Pd3In (Pm-3m), Co substituting for In, 1 in 8 | DFT-r2SCAN (remark: doubtful: a missing or small moment may come from starting with too little spin, or none) | a-axis length: 3.982 Å | average distance from the dopant site to its 12 nearest neighbors: 2.756 Å | atomic volume change ΔΩ/Ω_0: -1.745 %
pyroxene-type GaBiO3, gallium-site arsenic, 12.5% As-doped | DFT-r2SCAN | a-axis length: 5.425 Å | unit-cell parameter b: 5.304 Å | lattice parameter c: 9.701 Å | average distance from the dopant site to its 4 nearest neighbors: 1.944 Å | atomic volume change ΔΩ/Ω_0: -0.197 %
melilite-type MnSr2Ge2OS6 | DFT-r2SCAN (remark: not the ground state) | a-axis length: 9.545 Å | lattice parameter c: 6.216 Å; vs experiment: a = 9.521, c = 6.2 Å (295 K, powder X-ray diffraction)
triclinic Cd2B2O5 (P-1), cadmium-site zinc (site 2 of 2), 1-in-8 replacement | DFT-r2SCAN | a-axis length: 3.412 Å | unit-cell parameter b: 6.355 Å | lattice parameter c: 9.871 Å | average distance from the dopant site to its 6 nearest neighbors: 2.193 Å | atomic volume change ΔΩ/Ω_0: -2.205 %
NbWAlC (P-3m1), Ge substituting for Al, 1 in 8 | DFT-r2SCAN | a-axis length: 3.071 Å | lattice parameter c: 13.56 Å | average distance from the dopant site to its 12 nearest neighbors: 2.922 Å | atomic volume change ΔΩ/Ω_0: -0.035 %
monoclinic Ga2PdCaSi (C2) | DFT-r2SCAN | a-axis length: 5.830 Å | lattice parameter c: 4.083 Å | volumetric mass density: 5.734 g/cm3 | mean NN distance: 2.595 Å | mean nearest-neighbour (NN) distance of calcium for a coordination number of 16: 3.268 Å
rhombohedral ZrSrPI (R3m), strontium-site calcium, 1-in-7 replacement | DFT-r2SCAN | a-axis length: 4.090 Å | lattice parameter c: 22.67 Å | average distance from the dopant site to its 3 nearest neighbors: 2.802 Å | atomic volume change ΔΩ/Ω_0: -0.901 %
monoclinic HfSTe (P2/m) | r2SCAN+D3(BJ) | a-axis length: 6.516 Å | unit-cell parameter b: 3.762 Å | lattice parameter c: 6.545 Å | volumetric mass density: 7.045 g/cm3 | mean NN distance: 2.647 Å | mean nearest-neighbour (NN) distance of sulfur for a coordination number of 3: 2.545 Å
orthorhombic CuLaO3 (Ama2) | DFT-HSE06 | a-axis length: 5.409 Å | unit-cell parameter b: 12.71 Å | lattice parameter c: 4.027 Å | volumetric mass density: 6.009 g/cm3 | mean NN distance: 1.944 Å | minimum distance between any two atoms: 1.796 Å
tetragonal InZn3Ca4 (I4/mmm) | DFT-r2SCAN | a-axis length: 5.267 Å | lattice parameter c: 14.69 Å | volumetric mass density: 3.841 g/cm3 | mean NN distance: 3.193 Å | minimum distance between any two atoms: 3.178 Å
W2SSe3 (P3m1), Cr substituting for W (site 4 of 4), 1 in 12 | r2SCAN+rVV10 | a-axis length: 3.259 Å | lattice parameter c: 25.90 Å | average distance from the dopant site to its 6 nearest neighbors: 2.444 Å | atomic volume change ΔΩ/Ω_0: -0.659 %
rhombohedral AsP3 (R3m), arsenic-site selenium, 1-in-16 replacement | rVV10 | a-axis length: 3.446 Å | lattice parameter c: 25.95 Å | average distance from the dopant site to its 3 nearest neighbors: 2.411 Å | atomic volume change ΔΩ/Ω_0: 1.081 %